Computed values

At the DFT-PBE level, full-Heusler Ni2MnSb shows an electronic DOS in a window of about ±0.4 eV centered on the Fermi energy of 0.587 states/eV per atom, a spin polarisation near the Fermi level of -12.88 % and a maximum site-projected spin moment of 3.601 μB.

According to DFT-PBE, Al3InPAs3 (Pmm2, No. 25) has a polycrystalline transverse sound velocity of 3.106 km/s and a Θ_D (elastic) of 355.5 K.

At the DFT-HSE06 level, a (100) slab of MgTe3 (P-42_1m, No. 113) (15.5 Å thin film) (remark: doubtful: the cells may differ in a second way, such as a distortion that only some of them made, so their differences needn't come from the stated change) shows a computed minimum direct band gap of 0.642 eV.

According to DFT-PBEsol, the (010) surface of CaZnF4 (Cmmm) (3.5 Å film) has a surface energy of 0.66 J/m².

According to optB86b-vdW, a neutral Se_W center in WMoSe4 (P-6m2, No. 187) (24 atoms/cell) has a net spin magnetisation per cell of 0.000 μB and a maximum site-projected spin moment of 0.000 μB.

At the DFT-HSE06 level, delafossite InCuO2 (R-3m, No. 166) shows a computed bandgap of 1.66 eV.

In the lab, Mo2Se3Te (alloy, P63/mmc) shows an optical gap of 1.42 eV (1 layer, photoluminescence peak). At the PBE+D3(BJ) level, a neutral Cu_i center in Mo2Se3Te (P3m1, No. 156) (24 atoms/cell) shows a computed largest gap near E_F of 0.258 eV and a computed energy gap between occupied and unoccupied states of 0.000 eV.

At the DFT-PBE level, a (010) slab of Si2P2O (Cmc2_1, No. 36) (6.4 Å thin film) shows an electron affinity χ of 4.33 eV.